Simulation summary

crystal; symmetry; case; method; remark; calculated band gap [eV]; measured
barium zinc fluoride (BaZnF4); Cmcm; -; RS-DDH; -; 9.3; -
ZnRhF6; R-3; -; HISS; -; 3.5; -
Al2B3N5; I-4m2; -2% biaxial strain in the (100) plane; mBJ; -; 3.9; -
Pt2Si; I4/mmm; +5.4% shear strain between [110] and [001]; HISS; -; 0.0; -
chalcopyrite copper gallium diselenide; -; +1% biaxial strain in the (100) plane; HISS; -; 1.9; unstrained CuGaSe2 (chalcopyrite, I-42d): band gap 1.7 eV
hexagonal diamond silicon; P63/mmc; +1% uniaxial strain along [0001], other dimensions held; DFT-PBEsol; -; 0.3; unstrained Si (4H, P63/mmc): optical gap 1.2 eV (single crystal)
NaSe; P63/mmc; -; PBE0; -; 2.1; -
germania (GeO2); I41/amd; -; TASK; -; 4.0; GeO2 (rutile, P42/mnm): band gap 4.68 eV (10 K, optical absorption)
NaPbIrH6; P3m1; -; DFT (LDA); -; 1.7; -
Ga5BAs6; Pmm2; -; hybrid DFT (HSE06); -; 1.4; -
In5As2Sb3; R3m; -0.75% biaxial strain in the (11-20) plane; DFT (r2SCAN); -; 0.0; "unstrained InAs0.4Sb0.6 (alloy, F-43m): optical gap 0.1 eV (298 K, approximate composition of gap minimum; may be raised by Moss-Burstein shift, optical absorption)"
V5Zn; Cmmm; on the lattice of V5Au; hybrid DFT (HSE06); -; 0.0; -
InAl3P3As; Pmm2; -0.75% biaxial strain in the (001) plane; DFT (r2SCAN); -; 1.6; -
CuAu-type InGaAs2; -; +3% uniaxial strain along [001]; SCAN+rVV10; -; 0.0; Ga0.5In0.5As (alloy, F-43m): band gap 0.72 eV (polycrystal, 300 K, direct, n = 5e16 to 2.5e18 cm-3, photoconductivity)
CoPdAu2In; P3m1; -; hybrid DFT (HSE06); not the ground state; 0.0; -
Ta2PtCu3; R-3m; -; r2SCAN+SOC; -; 0.0; -
HgPbF6; R-3; -; hybrid DFT (HSE06); -; 3.0; -
Li3AsSe3S; Cm; on the lattice of Li3SbSe3S; RS-DDH; -; 3.0; -
Ge2SnTeS3; Cm; -; hybrid DFT (HSE06); doubtful; 0.5; -
Mg4IrRhSn2; P-6m2; -; DFT-PBEsol; -; 0.0; -
SrPbBr4; P4/mmm; -; DFT-PBEsol; -; 2.5; -
Sc4PdAu3Ag4; Imm2; -; DFT-PBEsol; -; 0.0; -
SnSi4; C2/m; -; hybrid DFT (HSE06); -; 0.7; -
In2Al3As3Sb2; Imm2; -; hybrid DFT (HSE06); -; 1.0; -
Li2YScSe2S2; P2/m; -; r2SCAN+D3(BJ)-ATM; -; 1.8; -
Ca2GeSe3; P-3m1; on the lattice of Ca2SnSe3; DFT (r2SCAN); -; 1.9; -
Ta2AuZn; P4/mmm; -; OFR2; -; 0.0; -
Pb3SeTe2; Immm; -1% biaxial strain in the (001) plane; DFT (LDA); -; 0.3; -
AgInTe2O8; C2/m; +3% biaxial strain in the (001) plane, other dimensions held; DFT (r2SCAN); -; 0.4; -
Cd4S3Te; Cm; -; r2SCAN+rVV10; -; 0.8; -
Sc6Al2CN; Fm-3m; -2.4% uniaxial strain along [111]; hybrid DFT (HSE06); -; 0.0; -
SrMg2Sb2; I4/mmm; on the lattice of SrMg2Bi2; hybrid DFT (HSE06); -; 0.8; -